DFT results

Ta3Ge2Si4 [C2], -1% uniaxial strain along [100]
functional: PET-OMat-S (machine-learned potential)
volume: 15.2 Å³ per atom

tetragonal ZrO2, ε_[100] = -1%, uniaxial
functional: revPBE
volume: 11.8 Å³ per atom
experimental value: unstrained ZrO2 (P42/nmc): volume = 11.16 Å³/atom (diffraction)

BiLaK [I4/mmm]
functional: PBE
volume: 42.0 Å³ per atom

Mo2Ba3O7 [I4/mmm]
functional: PBEsol
volume: 14.3 Å³ per atom

PbSnO3 [Amm2]
functional: LDA
volume: 13.7 Å³ per atom
experimental value: PbSnO3 (Fd-3m): volume = 15.39 Å³/atom (diffraction)

TiMnO3-II, -1.5% biaxial strain parallel to (0001)
functional: MACE-MPA-0 (machine-learned potential)
volume: 11.3 Å³ per atom
experimental value: unstrained TiMnO3 (R-3): volume = 10.89 Å³/atom (diffraction)

V3N5 [Cmcm]
functional: revPBE
volume: 10.9 Å³ per atom

Zn2SSe [I-42m]
functional: Stillinger-Weber (force field)
volume: 21.4 Å³ per atom